{"compound": "hexagonal Be", "space_group": "P6₃/mmc, hexagonal", "experiment": "volume = 8.11 Å³/atom (diffraction)", "method": "PET-OMAD-S (machine-learned potential)", "average volume per atom [Å³ per atom]": 7.8}
{"compound": "Hf2CrMn3", "space_group": "R-3m", "method": "LDA", "remark": "doubtful: it includes the strain energy of another functional's geometry", "ΔEf [eV atom⁻¹]": -0.06}
{"compound": "monoclinic InAl₃N₄", "space_group": "Pm, monoclinic", "system": "under biaxial strain of -1% in the (010) plane", "method": "r²SCAN", "lattice parameter a [Å]": 5.137, "length of lattice vector b [Å]": 3.217, "lattice parameter c [Å]": 5.535, "calculated density [g cm⁻³]": 4.571, "average nearest-neighbour interatomic distance [Å]": 1.901, "shortest center-to-vertex distance in the N coordination polyhedron [Å]": 1.826}
{"compound": "rhombohedral ScAlCO", "space_group": "R-3m, rhombohedral", "method": "sX-LDA", "theoretical direct band gap [eV]": 2.076}
{"compound": "ScGaN2", "space_group": "P3m1", "system": "-1.5% uniaxial strain along [1-100]", "method": "HSE06", "theoretical direct band gap [eV]": 3.470, "energy relative to the unstrained structure [meV/atom]": 1.772, "uniaxial normal stress (compression negative) [GPa]": -2.889}
{"compound": "orthorhombic InNbO₄", "space_group": "Cmcm, orthorhombic", "method": "PBE0", "theoretical direct band gap [eV]": 6.001}
{"compound": "monoclinic KRbAuBr₃F", "space_group": "Pm, monoclinic", "method": "r²SCAN", "calculated density [g cm⁻³]": 4.564, "average nearest-neighbour interatomic distance [Å]": 2.538, "lattice parameter a [Å]": 7.145, "length of lattice vector b [Å]": 4.063, "lattice parameter c [Å]": 7.386, "lattice parameter β (conventional cell) [degrees]": 100.1}
{"compound": "rhombohedral Ga₂Al₂P₃Sb", "space_group": "R3m, rhombohedral", "system": "keeping the Ga₂Al₂P₃As lattice", "method": "PBEsol", "DOS near EF (about ±0.2 eV) [states/eV per atom]": 0.067}
{"compound": "trigonal PbCdSnTe₃", "space_group": "P3m1, trigonal", "method": "r2SCAN+SOC", "DOS near EF (about ±0.2 eV) [states/eV per atom]": 0.038}
{"compound": "rhombohedral Cs₂Pb₂O₃", "space_group": "R-3m, rhombohedral", "method": "HSE06", "average volume per atom [Å³ per atom]": 27.8}
{"compound": "monoclinic Sb₂O₃", "space_group": "P2₁/c, monoclinic", "system": "under biaxial strain of -3.6% in the (010) plane", "experiment": "unstrained Sb2O3 (senarmontite, Fd-3m): band gap = 4.2 eV", "method": "DD-RSH-CAM", "theoretical band gap [eV]": 3.74}
{"compound": "cubic IrPt", "space_group": "Pm-3m, cubic", "method": "vdW-DF2", "average volume per atom [Å³ per atom]": 17.0}
{"compound": "trigonal SnGe₆C", "space_group": "P3m1, trigonal", "system": "uniaxial strain ∥ [0001]: +0.75%", "method": "PBEsol", "remark": "without LO-TO splitting", "highest phonon wavenumber at q = 0 (without LO–TO splitting) [cm⁻¹]": 579}
{"compound": "rhombohedral Hf₂GaN", "space_group": "R-3m, rhombohedral", "method": "PBEsol", "remark": "without LO-TO splitting", "highest phonon wavenumber at q = 0 (without LO–TO splitting) [cm⁻¹]": 544}
{"compound": "rhombohedral Pt₅Pd₃", "space_group": "R-3m, rhombohedral", "method": "PBEsol", "remark": "without LO-TO splitting", "highest phonon wavenumber at q = 0 (without LO–TO splitting) [cm⁻¹]": 234}
{"compound": "RbBrCl2", "space_group": "R-3m", "method": "HSE06", "average electron effective mass [m₀]": 0.96}
{"compound": "orthorhombic TaZr₂TiN₄", "space_group": "Cmmm, orthorhombic", "method": "r²SCAN", "remark": "doubtful: the k-mesh, or the interpolation on it, may be too coarse", "lattice parameter a [Å]": 6.319, "length of lattice vector b [Å]": 8.914, "lattice parameter c [Å]": 3.155}
{"compound": "triclinic La₂GdAl₃Te₆", "space_group": "P1, triclinic", "method": "r²SCAN", "remark": "doubtful", "average electron effective mass [m₀]": 0.45}
{"compound": "rhombohedral Nb₅Ta₂", "space_group": "R-3m, rhombohedral", "method": "PET-OMAD-S (machine-learned potential)", "ΔEf [eV atom⁻¹]": 0.00}
{"compound": "SrRu2O6", "space_group": "P-31m", "system": "-1.6% biaxial strain in the (10-10) plane", "experiment": "unstrained SrRu2O6 (layered hexagonal, Ru honeycomb, P-31m): highest zone-centre phonon = 632.5 cm⁻¹ (powder, 300 K, polarized Raman)", "method": "PBEsol", "remark": "without LO-TO splitting", "highest phonon wavenumber at q = 0 (without LO–TO splitting) [cm⁻¹]": 661}
{"compound": "Li2MnSnSe4", "space_group": "I-4", "system": "+1.5% biaxial strain in the (001) plane", "method": "r²SCAN", "average volume per atom [Å³ per atom]": 25.8}
{"compound": "Hg4S3Se", "space_group": "I4/mmm", "method": "PET-MAD-S 1.6 (machine-learned potential)", "K0 [GPa]": 68}
{"compound": "HP-Bi₂O₃", "system": "under biaxial strain of -0.8% in the (10-10) plane", "method": "PBEsol", "energy relative to the unstrained structure [meV/atom]": 0.669, "average in-plane stress (σxx + σyy)/2 (tensile > 0) [GPa]": -0.894}
{"compound": "orthorhombic GaNbO₄", "space_group": "P2₁2₁2, orthorhombic", "method": "revTPSS", "remark": "doubtful: it includes the strain energy of another functional's geometry", "ΔEf [eV atom⁻¹]": -2.26}
{"compound": "orthorhombic Ti₂NbAl₂", "space_group": "Amm2, orthorhombic", "system": "keeping the Ti₂VAl₂ lattice", "method": "r²SCAN", "theoretical band gap [eV]": 0.00}
{"compound": "Ag2ZnHfTe4", "space_group": "I-42m", "method": "r²SCAN", "average electron effective mass [m₀]": 0.53}
{"compound": "tetragonal Li₂LaGaO₄", "space_group": "I-42m, tetragonal", "method": "GAM", "minimum optical phonon frequency ω_min at the Γ point (imaginary modes negative) [cm⁻¹]": 130.9, "mean electronic dielectric constant ε∞": 3.948, "isotropically averaged refractive index n(λ → ∞)": 1.987, "refractive index difference ne − no": -0.014}
{"compound": "monoclinic Ga₂AlB₂Sb₅", "space_group": "Cm, monoclinic", "method": "B3LYP", "average volume per atom [Å³ per atom]": 25.2}
{"compound": "K2AgIrH6", "space_group": "P-3m1", "method": "PBEsol", "theoretical direct band gap [eV]": 2.578}
{"compound": "tetragonal AgAlSnSe₄", "space_group": "I-4, tetragonal", "method": "r²SCAN", "average volume per atom [Å³ per atom]": 27.5}
{"compound": "tetragonal BaMgCu", "space_group": "P4/nmm, tetragonal", "system": "keeping the BaMgAu lattice", "method": "PBEsol", "minimum optical phonon frequency ω_min at the Γ point (imaginary modes negative) [cm⁻¹]": 51.05}
{"compound": "monoclinic Sn₃SeTeS", "space_group": "C2, monoclinic", "method": "N12", "remark": "doubtful: the cell and its end members may not have kept one structure", "energy of mixing ΔE_mix (reference states: Sn₃SeTe₂ and Sn₃SeS₂, both in space group Immm) [meV/atom]": 16.75}